DFT results

C$_4$H$_9$NO$_4$Se (Pc) (P = 3 GPa) was studied in r2SCAN+D3(BJ), where its unit-cell edge length a equals 6.558 Å, its b-axis length equals 4.706 Å, its c-axis lattice parameter equals 11.77 Å, its volumetric mass density equals 2.193 g/cc, its average nearest-neighbor distance equals 1.152 Å and its distance from selenium to the closest atom in its first coordination shell equals 1.929 Å.

CsUZrTe$_5$ (Pmma) was studied in DFT (PBEsol), where its unit-cell edge length a equals 6.198 Å, its b-axis length equals 8.290 Å, its c-axis lattice parameter equals 10.30 Å, its volumetric mass density equals 6.904 g/cc, its average nearest-neighbor distance equals 3.078 Å and its distance from zirconium to the closest atom in its first coordination shell equals 2.890 Å. In the lab, it shows a = 6.31, b = 8.23, c = 10.54 Å (153 K, diffraction, on the paper's own axes).